DFT results

crystal; symmetry; experiment; theory; volume [Å³ per atom]
RbBrCl; No. 139; -; r2SCAN+rVV10; 35.3
C20H32Cl2MnN4O12; P-1; -; r2SCAN+rVV10; 9.2
Na2In2Te3S; C2; -; r2SCAN+rVV10; 33.8
CrNb2; No. 139; -; DFT-r2SCAN; 15.9
RhSr2BaO5; No. 71; -; DFT-r2SCAN; 15.1
AlCrPt2; No. 123; -; DFT-r2SCAN; 14.6
Ga4Pt3RuY2; No. 115; -; DFT-r2SCAN; 18.2
MgCoAs; Pnma; -; DFT-r2SCAN; 14.7
C22H16AgN2O8S8; No. 2; -; r2SCAN+rVV10; 11.4
SrTl4Cl6; No. 167; -; r2SCAN+rVV10; 30.8
IrCoMn2; No. 119; -; DFT-r2SCAN; 13.1
In(IO3)2(OH)·H2O; P-1; volume 13.04 Å³/atom (293 K, diffraction); r2SCAN+rVV10; 12.5
InZr4Ge; No. 124; -; DFT-r2SCAN; 21.5
PtCaSb; No. 62; -; DFT-r2SCAN; 22.3
PtMg3Sc4; No. 123; -; DFT-r2SCAN; 21.6
RhPt2Ge; No. 123; -; DFT-r2SCAN; 14.7